First-principles data

[HSE06] pyrochlore indium disilicate: length of lattice vector a = 9.417 Å, D_calc = 6.329 g cm⁻³, mean nearest-neighbour distance = 1.861 Å, minimum first-shell distance around Si = 1.795 Å, d_max from Si to its first coordination shell = 1.795 Å [experiment: a = 9.413 Å (powder, X-ray diffraction); In2Si2O7 (C2/m): density 5112 kg/m³]
[r2SCAN] Co2AlGe (Fm-3m): length of lattice vector a = 5.684 Å, D_calc = 7.866 g cm⁻³, mean nearest-neighbour distance = 2.461 Å
[PBEsol] IrPt4Ag3 (P3m1): length of lattice vector a = 2.756 Å, unit cell dimension c = 18.75 Å, D_calc = 17.45 g cm⁻³, mean nearest-neighbour distance = 2.747 Å
[PBEsol] Rh5Fe (P4/mmm), external pressure of 15 GPa (remark: not the ground state): length of lattice vector a = 2.620 Å, unit cell dimension c = 10.91 Å, D_calc = 12.64 g cm⁻³, mean nearest-neighbour distance = 2.567 Å, minimum first-shell distance around Fe = 2.514 Å, d_max from Fe to its first coordination shell = 2.620 Å
[r2SCAN] KScRu2O6 (P4/mmm), at 12 GPa: length of lattice vector a = 3.855 Å, unit cell dimension c = 7.341 Å, D_calc = 5.817 g cm⁻³, mean nearest-neighbour distance = 2.032 Å, minimum first-shell distance around K = 2.726 Å, d_max from K to its first coordination shell = 2.912 Å
[HSE06+D3] In5Ga3Se7S (P3m1): length of lattice vector a = 3.898 Å, unit cell dimension c = 33.72 Å, D_calc = 5.120 g cm⁻³, mean nearest-neighbour distance = 2.557 Å, minimum first-shell distance around Se = 2.499 Å, d_max from Se to its first coordination shell = 2.610 Å
[r2SCAN] Ti3VB4 (Cm), +0.75% strain applied along the [100] axis: length of lattice vector a = 6.480 Å, cell parameter along the b axis = 6.035 Å, unit cell dimension c = 4.484 Å, D_calc = 4.830 g cm⁻³, mean nearest-neighbour distance = 2.061 Å, minimum first-shell distance around V = 2.313 Å
[PBEsol] Cd3MnS3Se (Amm2): length of lattice vector a = 4.120 Å, cell parameter along the b axis = 8.223 Å, unit cell dimension c = 11.61 Å, D_calc = 4.792 g cm⁻³, mean nearest-neighbour distance = 2.480 Å, minimum first-shell distance around S = 2.406 Å
[PBEsol] Co4Ga (I4/m), ferromagnetically ordered: length of lattice vector a = 5.551 Å, unit cell dimension c = 3.522 Å, D_calc = 9.347 g cm⁻³, mean nearest-neighbour distance = 2.436 Å
[PBEsol] Mn2Al3Ga3 (C222), biaxial ε_∥ = +1.2%, (001) plane: length of lattice vector a = 5.336 Å, cell parameter along the b axis = 8.007 Å, unit cell dimension c = 5.234 Å, D_calc = 5.939 g cm⁻³, mean nearest-neighbour distance = 2.609 Å, minimum first-shell distance around Mn = 2.602 Å
[r2SCAN] CsMg3ZnPAs2 (Pmm2), -1% biaxial strain in the (010) plane: length of lattice vector a = 4.233 Å, cell parameter along the b axis = 4.445 Å, unit cell dimension c = 10.58 Å, D_calc = 3.772 g cm⁻³, mean nearest-neighbour distance = 2.719 Å, minimum first-shell distance around Zn = 2.475 Å
[r2SCAN] HfRu4Zn2Ge (P4/mmm): length of lattice vector a = 4.303 Å, unit cell dimension c = 6.147 Å, D_calc = 11.47 g cm⁻³, mean nearest-neighbour distance = 2.613 Å
[r2SCAN] Ge2Si2C (Imm2), biaxial ε_∥ = -1.2%, (100) plane: length of lattice vector a = 3.630 Å, cell parameter along the b axis = 3.591 Å, unit cell dimension c = 25.61 Å, D_calc = 4.246 g cm⁻³, mean nearest-neighbour distance = 2.159 Å, minimum first-shell distance around Si = 2.035 Å
[rVV10] C5H7N11O6 (P-1) (remark: doubtful): length of lattice vector a = 6.814 Å [experiment: a = 6.843, b = 7.191, c = 12.012 Å (single crystal, 150 K, single-crystal X-ray diffraction, on the paper's own axes)]
[PBEsol] Na2PbI4 (Imma): length of lattice vector a = 9.091 Å, cell parameter along the b axis = 12.55 Å, unit cell dimension c = 9.121 Å, D_calc = 4.854 g cm⁻³, mean nearest-neighbour distance = 3.150 Å
[r2SCAN] AgCu7 (P-6m2), external pressure of 12 GPa: length of lattice vector a = 4.016 Å, unit cell dimension c = 7.143 Å, D_calc = 9.198 g cm⁻³, mean nearest-neighbour distance = 2.310 Å, minimum first-shell distance around Ag = 2.319 Å, d_max from Ag to its first coordination shell = 2.630 Å
[HSE06] AgZn2GaO4 (I-42m), external pressure of 16 GPa: length of lattice vector a = 4.970 Å, unit cell dimension c = 7.295 Å, D_calc = 6.862 g cm⁻³, mean nearest-neighbour distance = 1.900 Å, minimum first-shell distance around O = 1.807 Å, d_max from O to its first coordination shell = 1.948 Å
[PBEsol] Mn2Ag2AsS6 (C2/m), nonmagnetic calculation: length of lattice vector a = 6.100 Å, cell parameter along the b axis = 9.543 Å, unit cell dimension c = 7.079 Å, D_calc = 4.859 g cm⁻³, mean nearest-neighbour distance = 2.263 Å
[PBEsol] Ti4CoCu8Al3 (P4/mmm), +0.8% biaxial strain in the (001) plane: length of lattice vector a = 2.897 Å, unit cell dimension c = 25.10 Å, D_calc = 6.618 g cm⁻³, mean nearest-neighbour distance = 2.542 Å, minimum first-shell distance around Ti = 2.612 Å, d_max from Ti to its first coordination shell = 3.208 Å
[r2SCAN] Na2Li2CaBi2 (R-3m): length of lattice vector a = 4.944 Å, unit cell dimension c = 26.33 Å, D_calc = 4.628 g cm⁻³, mean nearest-neighbour distance = 3.050 Å
[r2SCAN+D3(BJ)] NbW3SSe7 (P3m1), external pressure of 3 GPa: length of lattice vector a = 3.288 Å, unit cell dimension c = 24.94 Å, D_calc = 8.741 g cm⁻³, mean nearest-neighbour distance = 2.514 Å, minimum first-shell distance around Nb = 2.555 Å, d_max from Nb to its first coordination shell = 2.556 Å
[r2SCAN] lanthanum copper oxyselenide (P4/nmm): length of lattice vector a = 4.057 Å, unit cell dimension c = 8.817 Å, D_calc = 6.806 g cm⁻³, mean nearest-neighbour distance = 2.441 Å [experiment: a = 4.067, c = 8.797 Å (diffraction)]
[r2SCAN+D3(BJ)] Ga2AlN2Sb (P63mc), at 0.5 GPa: length of lattice vector a = 3.140 Å, unit cell dimension c = 22.47 Å, D_calc = 5.474 g cm⁻³, mean nearest-neighbour distance = 2.044 Å, minimum first-shell distance around Ga = 1.932 Å, d_max from Ga to its first coordination shell = 1.943 Å
[r2SCAN] W2CoAg (Pmm2), external pressure of 8 GPa: length of lattice vector a = 2.675 Å, cell parameter along the b axis = 4.372 Å, unit cell dimension c = 4.840 Å, D_calc = 15.68 g cm⁻³, mean nearest-neighbour distance = 2.661 Å, minimum first-shell distance around Ag = 2.652 Å
[HSE06+D3] Mg2Al2S3Te2 (P-3m1): length of lattice vector a = 3.928 Å, unit cell dimension c = 16.12 Å, D_calc = 3.499 g cm⁻³, mean nearest-neighbour distance = 2.418 Å
[r2SCAN] BeOsSi (I4mm): length of lattice vector a = 2.990 Å, unit cell dimension c = 7.596 Å, D_calc = 11.11 g cm⁻³, mean nearest-neighbour distance = 2.455 Å
[r2SCAN+rVV10] Ge7SiC8 (R3m): length of lattice vector a = 2.978 Å, unit cell dimension c = 76.86 Å, D_calc = 5.338 g cm⁻³, mean nearest-neighbour distance = 1.913 Å, minimum first-shell distance around Ge = 1.882 Å, d_max from Ge to its first coordination shell = 2.978 Å
[HSE06] Cd2Be4Se3Te3 (P3m1): length of lattice vector a = 4.015 Å, unit cell dimension c = 20.16 Å, D_calc = 5.194 g cm⁻³, mean nearest-neighbour distance = 2.387 Å
[r2SCAN] AgCuF6 (R-3): length of lattice vector a = 5.249 Å, D_calc = 4.390 g cm⁻³, mean nearest-neighbour distance = 1.896 Å
[r2SCAN] V4InAlC2 (P-6m2), at 9 GPa: length of lattice vector a = 2.904 Å, unit cell dimension c = 13.13 Å, D_calc = 6.396 g cm⁻³, mean nearest-neighbour distance = 2.189 Å, minimum first-shell distance around C = 1.995 Å, d_max from C to its first coordination shell = 2.007 Å
[PBEsol] keatite (SiO2) (P43212), -3% uniaxial strain along [110]: length of lattice vector a = 7.460 Å, unit cell dimension c = 9.313 Å, D_calc = 2.312 g cm⁻³, mean nearest-neighbour distance = 1.614 Å, minimum first-shell distance around O = 1.607 Å, d_max from O to its first coordination shell = 1.626 Å [experiment: unstrained SiO2 (amorphous, fused quartz fiber): density 2.2 g/cm³; unstrained SiO2 (keatite, tetragonal, P41212): a = 7.456, c = 8.604 Å]
[HSE06+D3] beta-indium monoselenide, external pressure of 1 GPa: length of lattice vector a = 3.995 Å, unit cell dimension c = 16.75 Å, D_calc = 5.559 g cm⁻³, mean nearest-neighbour distance = 2.627 Å, minimum first-shell distance around Se = 2.627 Å, d_max from Se to its first coordination shell = 2.627 Å [experiment: InSe (beta polytype, hexagonal, P63/mmc) at ambient pressure: a = 4.005, c = 16.66 Å (single crystal, X-ray diffraction); InSe (hexagonal, P63/mmc) at ambient pressure: density 5.55 g/cm³]